Simulation summary

Formula	Space group	System	Functional	Cell volume per atom [Å³ per atom]	lab value
Li8SrCaB4O12	P2/m	-	GGA-PBE	10.6	-
W3MoSe4Te4	Pm, no. 6	+2.4% uniaxial strain parallel to [100]	rev-vdW-DF2	23.5	-
rocksalt GeS	Fm-3m, no. 225	2 GPa	PET-MAD-S 1.6 (machine-learned potential)	19.2	GeS (Pnma) at ambient pressure: volume 20.54 Å³/atom (diffraction)
CuAu-ordered InGaSb2	P-4m2	-	DFT-LDA	30.7	-